Computed values

[PBE+D3(BJ)] 4Hc-TaSe₂, two-dimensional crystal, 2L: work function = 5.4 eV; vs experimental value: TaSe2 (P63/mmc): work function 5.5 eV (film, 4 layers, in-situ ultraviolet photoemission)
[vdW-DF] WMo2, (010) film, about 9 Å thick ({110} on the underlying cubic axes), with Re for the outermost Mo: work function = 4.6 eV
[revTPSS] trigonal Al₂InN₃(101̄0) (P3̄m1), 13.1-Å-thick slab: work function = 4.5 eV
[r2SCAN+D4] rhombohedral Bi₃Se₄ (R3̄m), two-dimensional crystal, 1L: work function = 4.6 eV
[PBE] ScIn₂Al₃S₃Te₆, two-dimensional crystal (remark: doubtful): work function = 5.4 eV
[PBEsol] HfTa2Si6, (001) film, about 13 Å thick ({0001} on the underlying hexagonal axes), with Sn for the outermost Si: work function = 4.0 eV
[r2SCAN+D3(BJ)] trigonal AgInSn(112̄0) (P3m1), 8.7-Å-thick slab: work function = 4.2 eV
[PBE] Cu, (111) thin film, ≈8 Å thick, Cu → Fe substitution at the outermost Cu sites: work function = 5.1 eV
[PBE] rhombohedral SnHfGe₂(112̄0) (R3m), 4.3-Å-thick slab (remark: doubtful: the cells may differ in a second way, such as a distortion that only some of them made, so their differences needn't come from the stated change): work function = 3.6 eV
[PBE] rhombohedral IrAuIn₄(112̄0) (R3̄m), 4.6-Å-thick slab: work function = 4.1 eV
[PBE+D3(BJ)] rock-salt AlAs(001) (Fm3̄m), 15.8-Å-thick slab: work function = 4.7 eV
[PBE] tetragonal Ti₂NbN₃(001) (I4/mmm), 19.2-Å-thick slab: work function = 3.2 eV